When monoclinic IrCr2Se5 (Cm) is calculated with r2SCAN+rVV10, the computed band gap is 0.00 eV.
When tetragonal Ti5CuPb6O17 (P4mm) is calculated with r2SCAN+rVV10, the maximum on-site magnetic moment is 0.65 μ_B, the magnetic polarization J is 0.00 T and the E(lowest non-FM order) − E(FM) is -5 meV per magnetic atom.
When La2SbO5 (Immm) is calculated with r2SCAN+rVV10, the net spin moment is 0.00 μB per atom.
When trigonal MgC (P3) is calculated with r2SCAN+rVV10, the volume per atom is 16.9 Å^3/atom.
We ran r2SCAN on CoPd14Tl5BH4 (P4/m) and found that its formation enthalpy is -0.23 eV atom⁻¹.
We ran r2SCAN on orthorhombic Mn2HfB4 (Immm) and found that its compression modulus is 222 GPa.
We ran r2SCAN+rVV10 on monoclinic Y2CaS4(110) (P2/m) and found that its surface energy per unit area is 0.79 J/m^2.
When Rb2CrTe2 (Cmce) is calculated with r2SCAN+rVV10, the formation enthalpy is -0.73 eV atom⁻¹.
In experiments on Ni2Th (P6/mmm), the volume is 17.34 Å³/atom (diffraction). We ran r2SCAN on AlB2-type Ni2Th and found that its volume per atom is 18.1 Å^3/atom.
When tetragonal Ag2BaGe2 (I4/mmm) is calculated with r2SCAN, the net spin moment is 0.00 μB per atom.
We ran r2SCAN on orthorhombic Sr5As2S2 (Pnma) and found that its ρ is 3.83 g/cm^3, its E_hull (compound itself excluded from the hull) is 107 meV per atom and its E_coh is 4.03 eV atom⁻¹.
We ran r2SCAN on orthorhombic VTi5Ca6N12 (Pmm2) and found that its net spin moment is 0.00 μB per atom.
When monoclinic AlLaSiS5 (P21/c) is calculated with r2SCAN+rVV10, the formation enthalpy is -1.48 eV atom⁻¹.
We ran r2SCAN on monoclinic Al2VLa (C2/m) and found that its maximum on-site magnetic moment is 2.09 μ_B, its magnetic polarization J is 0.03 T and its spin polarization ratio at the Fermi energy (absolute value) is 8 %.
When orthorhombic Sc3CuO5 (Pmn21) is calculated with r2SCAN, the volume per atom is 12.2 Å^3/atom.
When tetragonal ZnCo2Si(102) (P4/mmm) is calculated with r2SCAN, the vacuum work function is 5.01 eV.
We ran r2SCAN on monoclinic AuPdV (C2/m) and found that its volume per atom is 15.4 Å^3/atom.
When cubic ZnMg3O4 (Pm-3m) is calculated with r2SCAN, the formation enthalpy is -2.62 eV atom⁻¹.
When Sb2S3 (Pnma) is measured, the volume is 24.38 Å³/atom (293 K, diffraction). When monoclinic Sb2S3 (P21/m) (no spin) is calculated with r2SCAN+rVV10, the volume per atom is 25.0 Å^3/atom.
When CeYO3 (Pnma) is calculated with HSE06, the computed min. direct gap is 3.98 eV and the computed electronic band gap Eg with SOC included is 3.95 eV.
In experiments on Fe2As (P4/nmm), the volume is 13.10 Å³/atom (diffraction). When orthorhombic Fe2As (Amm2) is calculated with r2SCAN, the volume per atom is 13.3 Å^3/atom.
Measurements on GaAgS2 (I-42d) find a band gap of 2.62 eV (298 K). When tetragonal GaAgS2 (I4/mcm) is calculated with HSE06, the computed min. direct gap is 1.32 eV.
When monoclinic Cr2NiS4(30-1) (C2/m) is calculated with r2SCAN, the surface energy per unit area is 0.73 J/m^2.
When Zr3O (R-3m) is calculated with PBEsol, the shear modulus is 78 GPa and the modulus of elasticity is 197 GPa.